DFT (r2SCAN) predicts that chalcopyrite MgSiAs₂ (I-42d) has a volume of 23.4 Å³/atom.

hybrid DFT (HSE06) gives Al1 Te1 (Fm-3m) (+1.5% strain applied along the [001] axis) a volume of 24.7 Å³/atom.

PET-OMat-S (machine-learned potential) gives La1 N1 Ru2 Si2 (I4/mmm) a volume of 16.2 Å³/atom.

DFT (PBEsol) predicts that Ge5 La1 (Immm) (+1.5% biaxial strain parallel to (100)) has a volume of 20.9 Å³/atom.

hybrid DFT (HSE06) gives Al1 O3 V1 (R-3) a volume of 9.3 Å³/atom.

DFT (r2SCAN) predicts that Hf1 O8 Si2 Sn1 (P2/m) has a volume of 10.0 Å³/atom.

PET-OMat-S+D3(BJ) (machine-learned potential) predicts that MgTa2O6 (P42/mnm) (-3% biaxial strain in the (001) plane) has a volume of 11.1 Å³/atom. In the lab, unstrained MgTa2O6 (P42/mnm) shows a volume of 11.38 Å³/atom (diffraction).

rSCAN gives Ni1 P1 Zr1 (P-6m2) a volume of 14.7 Å³/atom.

r2SCAN+rVV10 predicts that Al1 Zn8 (I4/mmm) has a volume of 14.4 Å³/atom.

hybrid DFT (HSE06) predicts that Ga3 Rh3 Ti3 V2 W1 (Imm2) has a volume of 14.6 Å³/atom.

HSE06+D3(BJ) gives Br5 Ca2 Cd1 I1 (Cm) a volume of 31.2 Å³/atom.

hybrid DFT (HSE06) gives EuCuSF (P4/nmm) a volume of 16.9 Å³/atom. Measurements on it find a volume of 16.85 Å³/atom (diffraction).

DFT (r2SCAN) predicts that FeSi-type RuSi (P213) (+2.25% biaxial strain in the (001) plane) has a volume of 13.3 Å³/atom.

rSCAN gives cubic perovskite BaFeO₃ (under 1.5 GPa pressure) a volume of 12.1 Å³/atom. Measurements on BaFeO3 (R3m) at ambient pressure find a volume of 13.08 Å³/atom (293 K, diffraction).

PET-OMat-S+D3(BJ) (machine-learned potential) predicts that rhombohedral WS₂ (under 0.5 GPa pressure) has a volume of 17.4 Å³/atom. In the lab, WS2 (R3m) at ambient pressure shows a volume of 17.74 Å³/atom (diffraction).

rev-vdW-DF2 gives B1 S1 (Fmm2) a volume of 13.8 Å³/atom.

DFT-LDA predicts that Mg1 S1 Sc2 Se1 Te2 (P1) has a volume of 29.8 Å³/atom.

hybrid DFT (HSE06) predicts that Ca3 O9 W2 (R-3m) has a volume of 12.0 Å³/atom.

PET-OMat-S (machine-learned potential) predicts that Co2 Ga3 Mn1 (P4/mmm) has a volume of 12.5 Å³/atom.

r2SCAN+D3(BJ) gives Ga8 Se7 Te1 (P3m1) (-0.75% strain applied along the [11-20] axis) a volume of 25.2 Å³/atom.

PET-MAD-S 1.6 (machine-learned potential) predicts that Ge5 Nb4 Sn1 (R3m) has a volume of 19.4 Å³/atom.

DFT (PBEsol) predicts that Au3In (P63/mmc) has a volume of 17.9 Å³/atom. When Au3In (Pmmn) is measured, the volume is 17.98 Å³/atom (diffraction).

DFT (r2SCAN) predicts that Be5 Cu1 (F-43m) has a volume of 8.5 Å³/atom.

hybrid DFT (HSE06) gives Ge1 Si1 V1 (P3₂12) a volume of 13.3 Å³/atom.